Simulation summary

GGA-PBEsol run on AlNiCrTi in F-43m, #216, -1.2% strain applied along the [001] axis finished: V/N = 12.7 Å³ per atom
PET-MAD-S 1.6 (machine-learned potential) run on BeSrBaAs2 in Cm, #8 finished: compression modulus = 40 GPa
TPSS run on AlPtSi in F-43m, #216 finished: V/N = 16.4 Å³ per atom
PET-MAD-S 1.6 (machine-learned potential) run on Zn2Mg2STe2Se in Pm, #6 finished: compression modulus = 48 GPa
MACE-MPA-0 (machine-learned potential) run on ordered HgSe0.5Te0.5 in P3m1, #156, with the lattice vectors of Cd2SeTe (remark: without LO-TO splitting) finished: highest optical phonon frequency at Γ = 153 cm-1
GGA-PBEsol run on ReLi2Br4Cl2 in P-1, #2 (remark: not the ground state) finished: maximum site-projected spin moment = 2.520 μB
GGA-PBEsol run on NaAg3ZrSe4 in P-43m, -1% biaxial strain in the (111) plane (remark: without LO-TO splitting) finished: highest optical phonon frequency at Γ = 277 cm-1
GGA-PBEsol run on Cd2HgMgTe4 in Cm, #8 finished: aggregate shear-wave velocity VS = 1.482 km s⁻¹, Debye temperature from elastic constants = 153.1 K
PET-MAD-S 1.6 (machine-learned potential) run on Mo2RhCo in Pmmm, +3.6% uniaxial strain along [001] (remark: without LO-TO splitting) finished: highest optical phonon frequency at Γ = 229 cm-1
r²SCAN run on Pd2MgCa2 in C2/m, #12 finished: electronic DOS in a window of about ±0.4 eV centered on the Fermi energy = 0.403 states/eV per atom
r²SCAN run on GeTiO4 in Cmmm, #65, with the lattice vectors of GeSiO4 finished: mean nearest-neighbour (NN) spacing = 1.815 Å, mean bond length between the Ti site and its 6 nearest neighbours = 1.862 Å
rev-vdW-DF2 run on Ca3SeTe2 in Immm, #71 (remark: without LO-TO splitting) finished: highest optical phonon frequency at Γ = 200 cm-1
GGA-PBEsol run on AlAu4Hf in Cmmm, #65 (remark: without LO-TO splitting) finished: highest optical phonon frequency at Γ = 195 cm-1
r²SCAN run on Ca4As2BrI in R-3m, #166 finished: enthalpy of formation = -1.78 eV/atom
SevenNet-0 (machine-learned potential) run on Sr2GeO4 in I4/mmm finished: V/N = 13.5 Å³ per atom
PET-OMat-S+D3(BJ) (machine-learned potential) run on Zn2SiO4 in I-42m, #121 finished: V/N = 12.5 Å³ per atom [expt.: Zn2SiO4 (R-3): volume 12.42 Å³/atom (diffraction)]
r²SCAN run on Cu2PbSrAs2 in P-3m1, #164, with the lattice vectors of SrBaCu2As2 (remark: without LO-TO splitting) finished: highest optical phonon frequency at Γ = 165 cm-1
HSE run on HgBeS2 in Cm, #8 finished: mean bond length between the Be site and its 4 nearest neighbours = 2.146 Å
rev-vdW-DF2 run on SnBaNa2Br6 in R3, #146 (remark: doubtful: it includes the strain energy of another functional's geometry) finished: enthalpy of formation = -1.74 eV/atom
SevenNet-l3i5+D3(BJ) (machine-learned potential) run on Zr2CaTeO8 in Cmmm, #65, +1.5% (001) biaxial strain finished: V/N = 13.3 Å³ per atom
GGA-PBEsol run on Sn4Au2Pd in R-3m, #166 finished: compression modulus = 89 GPa
GGA-PBEsol run on ZnPt3V2 in P4/mmm, #123, -1.5% strain applied along the [001] axis (remark: without LO-TO splitting) finished: highest optical phonon frequency at Γ = 313 cm-1
BEEF-vdW run on In2CdSe4 in I422, #97 finished: V/N = 28.7 Å³ per atom
HSE run on ZrNi2Ag3 in P6/mmm (remark: without LO-TO splitting) finished: highest optical phonon frequency at Γ = 324 cm-1